Calculated properties

Compound	Symmetry	observed	Method	ΔEf [eV per atom]
GaS (gallium monosulfide)	R-3m	GaS (P63/mmc): formation enthalpy -210 kJ/mol (298 K)	r²SCAN	-0.77
TlTaO3	Fd-3m	-	r²SCAN	-2.48
TiTa2W3RuOs2Sn	P4/nmm	-	r2SCANh	-0.39
ZnMnO3	R3c	-	r²SCAN	-1.81
MgSnN2	P4/m	-	HSE06	-0.20
Hg2Se	Cmcm	-	r2SCAN+D4	-0.13
W2MoB3	Cmcm	-	vdW-DF-cx	-0.44
Bi2AsS2	C2/m	-	r2SCAN+rVV10	-0.30
HfZrO4	Pc	-	HSE06	-3.60
BiInTe	Pnma	-	rev-vdW-DF2	-0.18
Zr8Al4C11	R-3m	-	r²SCAN	-0.77
CsInWO4BrCl	C2/m	-	HSE06	-1.91